crystal	space group	case	method	remark	result	experimental value
Nb2Ag2O3Se3	R3, #146	16 GPa	DFT-PBE	-	average volume per atom 15.4 Å³ per atom	-
Nb2W2C3	I4/mmm, #139	-	PET-OMat-S (machine-learned potential)	-	heat of formation -0.20 eV atom⁻¹	-
Li5AsO	F-43m, #216	-	DFT (r2SCAN)	-	theoretical VBM–CBM gap 0.98 eV	-
Sn3S2Se	P2/m	-	DFT (LDA)	-	heat of formation -0.44 eV atom⁻¹	-
SiO2	Fd-3m	+2% biaxial strain in the (110) plane	DFT-PBE	-	theoretical min. direct gap 5.118 eV	unstrained SiO2 (P42/mnm): optical gap = 8.75 eV (single crystal, 290 K, optical absorption threshold)
W3TaSe8	Pmm2, #25	-	PBE+D3(BJ)	-	heat of formation -0.61 eV atom⁻¹	-
FeRuSc2O6	C2/m, #12	-	DFT-PBEsol	doubtful	heat of formation -1.87 eV atom⁻¹	-
ScGeSbTe4	-	nanosheet	PBE+D2	-	theoretical min. direct gap 0.366 eV	-
Sb3As	R-3m	+3% biaxial strain in the (0001) plane	PET-OMAD-S (machine-learned potential)	-	lowest ω_opt(Γ) (< 0 if imaginary) 55.48 cm^-1	-
Cu5Ir	R-3m, #166	6 GPa	MACE-MPA-0 (machine-learned potential)	-	average volume per atom 13.0 Å³ per atom	-
Nb2ZrHf2N5	Immm, #71	(001) plane strained biaxially by +2.25%, remaining dimensions unchanged	DFT-PBEsol	-	E_strained − E_unstrained 22.88 meV per atom; avg. in-plane stress (+ = tension) 14.09 GPa	-
hexagonal potassium bismuthide	P63/mmc, #194	-	DFT (r2SCAN)	-	heat of formation -0.50 eV atom⁻¹	formation enthalpy = -226.5 kJ/mol
NiFeB2	Amm2, #38	-	vdW-DF2	-	theoretical VBM–CBM gap 0.00 eV	-
AlScYN3	P3m1, #156	(0001)-plane biaxial strain: +0.5%	DFT-PBEsol	-	theoretical min. direct gap 1.409 eV	-
Al10WNb	P312, #149	(0001)-plane biaxial strain: +1.5%	DFT-PBEsol	-	E_strained − E_unstrained 5.414 meV per atom; avg. in-plane stress (+ = tension) 3.457 GPa	-
Zn6MnO8	Fm-3m	-	DFT (LDA)	-	heat of formation -1.64 eV atom⁻¹	-
InAsAl2N4	P-42m, #111	-	DFT-PBEsol	doubtful	heat of formation -0.36 eV atom⁻¹	-
HgI	P63mc	-	rev-vdW-DF2	-	ΔE relative to I4/mmm 262.9 meV per atom	-
sulfur	Pbam, #55	4.5 GPa	LAK	doubtful: it includes the strain energy of another functional's geometry	enthalpy difference with respect to the P3221 structure 329.1 meV per atom	-
NiPdGe2	P21/m, #11	(010)-plane biaxial strain: -3%	DFT-PBEsol	-	density of states within about 0.2 eV of the Fermi energy 0.329 states/eV per atom; E_strained − E_unstrained 12.50 meV per atom; avg. in-plane stress (+ = tension) -4.311 GPa	-
LuTiNbAl	Pmm2	-	PET-MAD-S 1.6 (machine-learned potential)	-	average volume per atom 19.4 Å³ per atom	-
Ga3P2As	I-4m2	-	PET-OMAD-S (machine-learned potential)	-	K0 73 GPa	-
MoSi2-type Al2Os	-	(001)-plane biaxial strain: -0.8%	GW (G0W0 from PBE)	-	theoretical VBM–CBM gap 0.84 eV	-
zincblende gallium arsenide	F-43m, #216	(110)-plane biaxial strain: -2%	MACE-MPA-0 (machine-learned potential)	-	average volume per atom 23.0 Å³ per atom	unstrained GaAs (F-43m): volume = 22.59 Å³/atom (diffraction)
cubic double perovskite WCaSr2O6	-	-	MACE-MPA-0 (machine-learned potential)	-	average volume per atom 14.6 Å³ per atom	WCaSr2O6 (P21/c): volume = 13.84 Å³/atom (293 K, diffraction)
WMoS2Se2	P3m1	-2% uniaxial strain along [11-20]	GFN1-xTB (tight binding)	-	E_strained − E_unstrained 3.846 meV per atom; uniaxial stress (tension positive) -3.462 GPa	-
In7N2P3As2	Imm2, #44	-	PET-OMat-S (machine-learned potential)	-	Debye temperature ΘD from the average sound velocity 279.8 K	-
Hf2SrBaO6	P4/mmm, #123	+2% [010] uniaxial strain	GW (G0W0 from PBE)	-	theoretical min. direct gap 5.289 eV	-
CoTi	P-6m2, #187	-	vdW-DF-C09	-	density of states within about 0.2 eV of the Fermi energy 1.335 states/eV per atom; ⟨vF⟩ 2.249 10⁵ m/s	-
Sc2YLaO6	P4/mmm, #123	-	DFT-PBEsol	-	hole effective mass (harmonic mean over directions) 0.694 m₀	-
Li2TaSbO6	R3	at 3 GPa	DFT-PBE	-	average volume per atom 10.5 Å³ per atom	-
MoNbIr2O8	Pm, #6	-	DFT-PBE	-	heat of formation -1.51 eV atom⁻¹	-